Within PET-MAD-S 1.6 (machine-learned potential), W2O3Se3 (space group #35) is found to have a lowest zone-centre optic mode frequency (negative when imaginary) of -65.05 cm^-1. Ga4As3P (space group P-43m) (on the lattice of In4As3P) was studied in PBE (remark: doubtful), where its lowest zone-centre optic mode frequency (negative when imaginary) equals 81.70 cm^-1. zinc-blende AlP ((110)-plane biaxial strain: -1.2%) was studied in LDA, where its lowest zone-centre optic mode frequency (negative when imaginary) equals 446.3 cm^-1. GeSi3 (space group P3m1) (+2% biaxial strain in the (10-10) plane) was studied in Tersoff (force field), where its lowest zone-centre optic mode frequency (negative when imaginary) equals 145.3 cm^-1. Al2AsP (space group P3m1) (-1.5% biaxial strain in the (10-10) plane) was studied in PBE+D3, where its lowest zone-centre optic mode frequency (negative when imaginary) equals 81.98 cm^-1. Au3Cu3Sn2 (space group R-3m) was studied in MACE-MPA-0 (machine-learned potential), where its lowest zone-centre optic mode frequency (negative when imaginary) equals 28.34 cm^-1. Within PBE+D3, ZnSiN2 (space group #156) is found to have a lowest zone-centre optic mode frequency (negative when imaginary) of 160.1 cm^-1. Co3Pt3Ni2 (space group #25) was studied in EAM (force field), where its lowest zone-centre optic mode frequency (negative when imaginary) equals 41.95 cm^-1. Pb3Ge5 (space group #8) was studied in PET-MAD-S 1.6 (machine-learned potential), where its lowest zone-centre optic mode frequency (negative when imaginary) equals 29.95 cm^-1. L10 CoPt (space group P4/mmm) was studied in PET-OMat-S (machine-learned potential), where its lowest zone-centre optic mode frequency (negative when imaginary) equals 151.0 cm^-1. A 2D sheet of SnSSe (strained +1% along both in-plane axes) was studied in PBEsol, where its lowest zone-centre optic mode frequency (negative when imaginary) equals 132.9 cm^-1. Within PBE, Ga2AlAs2Sb (space group P3m1) is found to have a lowest zone-centre optic mode frequency (negative when imaginary) of 45.42 cm^-1. GaAlN2 (space group #156) was studied in PBEsol, where its lowest zone-centre optic mode frequency (negative when imaginary) equals 181.4 cm^-1, its mean electronic dielectric constant ε∞ equals 5.127, its zero-frequency electronic refractive index (directional average) equals 2.264 and its signed birefringence (nε − nω) equals 0.038. In experiments on Al0.5Ga0.5N (alloy, P63mc), the electronic permittivity is 4.4 (film, in the basal plane, infrared ellipsometry). Within PBEsol, SnSi5 (space group P3m1) is found to have a lowest zone-centre optic mode frequency (negative when imaginary) of 65.64 cm^-1. Within PET-MAD-S 1.6 (machine-learned potential), cubic perovskite PbSnO3 is found to have a lowest zone-centre optic mode frequency (negative when imaginary) of -112.3 cm^-1. MoN2 (space group #194) was studied in PET-OMat-S (machine-learned potential), where its lowest zone-centre optic mode frequency (negative when imaginary) equals 165.6 cm^-1.